DFT results

- FeNiY3(001) surface in C2/m, monoclinic, spin-unpolarized: LDA work function 3.1 eV
- Bi2SnSb2Se4 in P-3m1, (0001) surface: r²SCAN+rVV10 work function 3.7 eV
- AsCrO3ScSr2(101) surface in P4/nmm, tetragonal: r2SCAN work function 3.2 eV
- L10 GaMn(101) surface in P4/mmm, tetragonal: r2SCAN work function 4.5 eV
- Al2Cr3Ti(20-21) surface in P-3m1, trigonal: r2SCAN work function 3.9 eV
- BaGe3Ir(100) surface in I4mm, tetragonal: r2SCAN work function 3.6 eV
- Sc2Au4ZnAl in P-3m1, (01-12) surface: r2SCAN work function 4.0 eV
- Na2HgGe in P63/mmc, (0001) surface: r²SCAN+rVV10 work function 1.6 eV
- Mo2N3Sc(10-12) surface in P6_3/mmc, hexagonal: r2SCAN work function 3.9 eV
- RuOs2O6 in Pnnm, (011) surface: r2SCAN work function 5.0 eV
- Mn3Nb3Si2Zn(021) surface in Pnma, orthorhombic: r2SCAN work function 3.8 eV
- CsCl-type RuSi in Pm-3m, (110) surface: r2SCAN work function 5.0 eV
- TaRe2C in I4/mmm, (110) surface: r2SCAN work function 4.7 eV
- full-Heusler Pd2SnTi(211) surface: r2SCAN work function 4.3 eV
- MoFeSi in Pnma, (210) surface: r2SCAN work function 4.8 eV
- Mn2Fe2Co in R3m, (11-20) surface: r2SCAN work function 4.5 eV
- 1T-Se2V(0001) surface: r²SCAN+rVV10 work function 5.4 eV [experiment: Se2V (P-3m1): work function = 5 eV (film, 1 layer, 300 K, synchrotron photoemission)]
- Al3CuMn2(001) surface in C2/m, monoclinic: r2SCAN work function 4.7 eV
- Co2HfTa(331) surface in Fm-3m, cubic: r2SCAN work function 3.8 eV
- GeRhV(100) surface in Pnma, orthorhombic: r2SCAN work function 4.0 eV
- MnFeSi in Pnma, (012) surface: r2SCAN work function 4.4 eV
- VCoAl2 in P4/mmm, (103) surface: r2SCAN work function 4.5 eV
- Ir3Te(001) surface in P4/nmm, tetragonal: r2SCAN work function 3.9 eV
- B24HfMnTi10(223) surface in Cmmm, orthorhombic: r2SCAN work function 4.4 eV
- Co3NiU4(113) surface in P-4m2, tetragonal: r2SCAN work function 3.6 eV
- AgSbSe(100) surface in P2_1/c, monoclinic: r²SCAN+rVV10 work function 4.3 eV
- GaN2Sc2V(10-14) surface in P6_3/mmc, hexagonal: r2SCAN work function 3.7 eV
- Co9Ta2Ti(20-21) surface in P-3m1, trigonal: r2SCAN work function 5.0 eV
- D019 Fe3Sn(21-30) surface: r2SCAN work function 4.3 eV
- MnP-type GePt(101) surface in Pnma, orthorhombic: PBEsol work function 5.0 eV
- CrN3Th2(001) surface in Immm, orthorhombic: PBEsol work function 2.1 eV
- IrRh4Zr(111) surface in Cmmm, orthorhombic: r2SCAN work function 4.4 eV